Calculated properties

Compound	Space group	Functional	Result	expt.
Ti₄V₂C₃N₃	#156	HSE06	density of states within about 0.4 eV of the Fermi level 0.310 states/eV per atom; spin polarisation near the Fermi level 30.08 %; largest spin moment on one atom 0.767 μB	-
VO	#186	revTPSS	formation energy -1.63 eV/atom	VO (Fm-3m): formation enthalpy -431.7 kJ/mol (298 K, Kubaschewski thermochemical tables)